We ran DFT-PBEsol on fcc platinum monohydride and found that its volume is 8.9 Å³/atom. When Mg<sub>2</sub>Zn<sub>3</sub>O<sub>5</sub> (space group R3m, No. 160) is calculated with SevenNet-l3i5 (machine-learned potential), the volume is 12.3 Å³/atom. We ran DFT-PBE on B20 nickel monosilicide (space group P2<sub>1</sub>3, No. 198) (uniaxial strain ∥ [110]: +3%) and found that its volume is 11.6 Å³/atom. Experiment gives unstrained NiSi (Pnma) a volume of 12.09 Å³/atom (diffraction). When cubic lead hafnium oxide (space group Pm-3m, No. 221) is calculated with DFT-r2SCAN, the volume is 14.0 Å³/atom. In experiments on PbHfO3 (Pbam), the volume is 14.10 Å³/atom (100 K, diffraction). We ran DFT-PBE on In5AlP6 (space group P-4m2) (-1.2% uniaxial strain along [001]) and found that its volume is 25.3 Å³/atom. When SnS (space group Imm2) (+1.2% biaxial strain in the (010) plane) is calculated with rev-vdW-DF2, the volume is 25.2 Å³/atom. In experiments on unstrained SnS (Pnma), the volume is 24.54 Å³/atom (diffraction). We ran DFT-PBE on CaTa2O6 (space group P42/mnm) (+2.4% biaxial strain in the (100) plane) and found that its volume is 13.2 Å³/atom. As measured, unstrained CaTa2O6 (Pnma) has a volume of 12.41 Å³/atom (diffraction). When Ag<sub>3</sub>Cu<sub>2</sub>NiSb<sub>2</sub> (space group Amm2, No. 38) is calculated with DFT-PBE (remark: doubtful: it relaxed to a cell whose proportions differ from the given one's by over 8%), the volume is 17.9 Å³/atom. When Au7In3Sn2Bi3 (space group P3m1) is calculated with PET-MAD-S 1.6 (machine-learned potential), the volume is 24.5 Å³/atom. We ran DFT-PBEsol on Sn (elemental tin) (space group I4/mmm, No. 139) and found that its volume is 37.5 Å³/atom. Measurements on Sn (I41/amd) find a volume of 27.05 Å³/atom (diffraction). We ran SevenNet-l3i5 (machine-learned potential) on Co<sub>2</sub>CuAl<sub>2</sub> (space group I4/mmm, No. 139) and found that its volume is 12.4 Å³/atom. We ran PBE+D3(BJ) on WMo<sub>3</sub>S<sub>8</sub> (space group P6<sub>3</sub>/mmc, No. 194) and found that its volume is 17.3 Å³/atom. We ran DFT-PBEsol on HfNbN<sub>2</sub> (space group P4/mmm, No. 123) and found that its volume is 10.9 Å³/atom. We ran DFT-PBE on Nb<sub>3</sub>NiZn (space group I4mm, No. 107) (uniaxial strain ∥ [100]: -1.6%) and found that its volume is 15.9 Å³/atom. We ran DFT-PBE on TiWRu2 (space group P4/mmm) and found that its volume is 14.8 Å³/atom. When MgNi<sub>4</sub>S<sub>6</sub> (space group R-3, No. 148) is calculated with PET-OMAD-S (machine-learned potential), the volume is 14.2 Å³/atom.